Computed values

| crystal | space group | expt. | functional | remark | result |
|---|---|---|---|---|---|
| monoclinic CaTmAgTe3 | P21/m | - | DFT-HSE06 | 4f levels left out | calculated direct gap Eg^dir 1.30 eV; calculated Eg^SOC 1.03 eV; calculated minimum vertical band gap in the presence of SOC 1.19 eV |
| tetragonal K2NiF5 | P4/mmm | - | r2SCAN+U | - | calculated direct gap Eg^dir 1.90 eV |
| Ba3(PO4)2 | R-3m | - | DFT-HSE06 | - | calculated direct gap Eg^dir 7.03 eV; calculated Eg^SOC 6.98 eV |
| LiMnCrO4 | Imma | - | r2SCAN+U | - | calculated direct gap Eg^dir 1.40 eV |
| monoclinic C7H14ClNO2 | P21/m | - | r2SCAN+rVV10 | - | calculated direct gap Eg^dir 5.47 eV |
| triclinic C10H10CuN2O4 | P-1 | - | r2SCAN+rVV10 | - | calculated direct gap Eg^dir 1.52 eV |
| monoclinic LuTa3O9 | P21/m | - | GW (G0W0 from r2SCAN) | - | calculated direct gap Eg^dir 5.42 eV; quasiparticle renormalization factor Z at the VBM 0.76; quasiparticle residue at the bottom of the conduction band 0.81; calculated Eg^SOC 5.24 eV; calculated minimum vertical band gap in the presence of SOC 5.36 eV |
| tetragonal NaAgMnI4 | I-4 | - | DFT-HSE06 | - | calculated direct gap Eg^dir 3.71 eV; calculated Eg^SOC 3.48 eV |
| CsOH | Pnma | - | DFT-HSE06 | - | calculated direct gap Eg^dir 5.43 eV; calculated Eg^SOC 5.42 eV |
| TlLa2Cl7 | C2/m | - | DFT-HSE06 | - | calculated direct gap Eg^dir 5.66 eV; calculated Eg^SOC 5.22 eV; calculated minimum vertical band gap in the presence of SOC 5.22 eV |
| monoclinic K2TlGaI4 | P2/m | - | DFT-HSE06 | - | calculated direct gap Eg^dir 3.58 eV; calculated Eg^SOC 3.36 eV; calculated minimum vertical band gap in the presence of SOC 3.36 eV |
| Pb2O3 | Cmcm | - | DFT-HSE06 | - | calculated direct gap Eg^dir 2.04 eV; calculated Eg^SOC 1.86 eV; calculated minimum vertical band gap in the presence of SOC 2.02 eV |
| delafossite AgInO2 | R-3m | smallest direct gap = 3.0 eV (3-layer polytype, powder, diffuse reflectance), band gap = 2.05 eV (3-layer polytype, powder, diffuse reflectance) | DFT-HSE06 | - | calculated direct gap Eg^dir 2.52 eV; calculated Eg^SOC 1.61 eV |
| orthorhombic Rb4PbP2Se8 | Ibam | Rb4PbP2Se8 (orthorhombic): band gap = 2.22 eV | DFT-HSE06 | - | calculated direct gap Eg^dir 2.70 eV; calculated Eg^SOC 2.31 eV; calculated minimum vertical band gap in the presence of SOC 2.36 eV |
| tetragonal Hf2Ni2AlSb | I-42d | - | DFT-HSE06 | - | calculated direct gap Eg^dir 0.65 eV; calculated Eg^SOC 0.58 eV; calculated minimum vertical band gap in the presence of SOC 0.58 eV |
| monoclinic SrMg3SnN4 | Cm | - | DFT-HSE06 | - | calculated direct gap Eg^dir 2.05 eV; calculated Eg^SOC 2.03 eV; calculated minimum vertical band gap in the presence of SOC 2.05 eV |
| monoclinic Cs3LiCe2Se6 | C2/m | - | r2SCAN+rVV10 | - | calculated direct gap Eg^dir 1.25 eV |
| In2CrNpO8 | Cmmm | - | DFT-HSE06 | - | calculated direct gap Eg^dir 2.49 eV |
| rhombohedral SrCo3(CO3)4 | R3 | - | DFT-HSE06 | - | calculated direct gap Eg^dir 4.68 eV |
| cubic Fr2MgFe(CN)6 | Fm-3m | - | DFT-HSE06 | - | calculated direct gap Eg^dir 6.00 eV; calculated Eg^SOC 5.69 eV; calculated minimum vertical band gap in the presence of SOC 5.96 eV |
| lead-zinc melilite (Pb2ZnSi2O7) | - | - | DFT-HSE06 | - | calculated direct gap Eg^dir 4.17 eV; calculated Eg^SOC 3.93 eV; calculated minimum vertical band gap in the presence of SOC 3.93 eV |
| rhombohedral LiTlAg2Br6 | R3 | - | DFT-HSE06 | - | calculated direct gap Eg^dir 1.39 eV; calculated Eg^SOC 1.38 eV; calculated minimum vertical band gap in the presence of SOC 1.38 eV |
| rhombohedral AgNbO3 | R3c | AgNbO3 (Pbcm): optical gap = 2.8 eV (roughly, at an unstated temperature, by optical absorption, on a polycrystal) | DFT-r2SCAN | - | calculated direct gap Eg^dir 2.51 eV |
| monoclinic C5H6N4O4 | P21/c | - | r2SCAN+rVV10 | - | calculated direct gap Eg^dir 3.50 eV |